Calculated properties

r2SCAN+rVV10 run on ordered In0.5Ga0.5As0.5P0.5 in R3m finished: average volume per atom = 24.0 A^3/atom
DFT-r2SCAN run on AlTa(PO4)2(SO4) in Cc finished: average volume per atom = 13.2 A^3/atom
DFT-r2SCAN run on Zr5ZnSn3 in P63/mcm finished: average volume per atom = 21.3 A^3/atom
DFT-r2SCAN run on BaSrPdO3 in C2/m finished: average volume per atom = 16.3 A^3/atom
r2SCAN+rVV10 run on mercurous sulfate in P2/c finished: average volume per atom = 16.4 A^3/atom [measured: volume = 16.61 Å³/atom (diffraction)]
DFT-r2SCAN run on bismuth indate in R3c finished: average volume per atom = 14.5 A^3/atom [measured: BiInO3 (Pna21): volume = 13.99 Å³/atom (diffraction)]
DFT-r2SCAN run on La2TiTaN5 in Cmc21 finished: average volume per atom = 13.8 A^3/atom
r2SCAN+rVV10 run on silicon ditelluride in I-42d finished: average volume per atom = 33.2 A^3/atom